Crystal & Symmetry & System & Method & Remark & Result & measured \\
\hline
rhombohedral SiO$_{2}$ & R32, rhombohedral & - & PET-OMAD-S (machine-learned potential) & - & mean atomic volume 16.2 A^3/atom & SiO2 (P3121): volume = 12.62 Å³/atom (diffraction) \\
In2SbBr & - & sheet & PBEsol & - & average nearest-neighbor distance ⟨d$_{NN}$⟩ 2.914 Å; distance between the outermost atomic planes 3.818 Å; a-axis length 4.915 Å; avg. NN distance at the Br site (4 neighbors) 2.963 Å & - \\
trigonal Cd$_{3}$Pb$_{3}$Se$_{2}$Te$_{4}$ & P3m1, trigonal & - & PBEsol+D3(BJ) & doubtful: it includes the strain energy of another functional's geometry & formation energy per atom -0.12 eV atom⁻¹ & - \\
cubic Te & Pm$\bar{3}$m, cubic & - & PBE+D3(BJ) & - & incompressibility 58 GPa & Te (P3121): bulk modulus = 23 GPa (measurement temperature between 1 and 300 K) \\
matlockite-type LaOI & - & - & LAK & - & mean atomic volume 28.2 A^3/atom & volume = 26.12 Å³/atom (diffraction) \\
CdSnSTe & R3m & - & PBEsol & - & electron band mass 0.16 m_0 & - \\
rhombohedral HgZnTe$_{2}$ & R3m, rhombohedral & using the CdZnTe$_{2}$ cell parameters & PET-MAD-S 1.6 (machine-learned potential) & - & second-order elastic constant C$_{44}$ 16.11 GPa; Voigt-Reuss-Hill Poisson ratio ν$_{VRH}$ 0.322; longitudinal sound speed in the polycrystalline material 3.134 km/s; v$_{t}$ (polycrystal) 1.606 km/s; θ$_{D}$^el 169.1 K & - \\
trigonal Al$_{2}$NP & P3m1, trigonal & (10$\bar{1}$0) plane strained biaxially by -2.25% & LDA & - & energy relative to the unstrained structure 12.02 meV per atom; average in-plane normal stress (+ tensile, − compressive) -5.994 GPa & - \\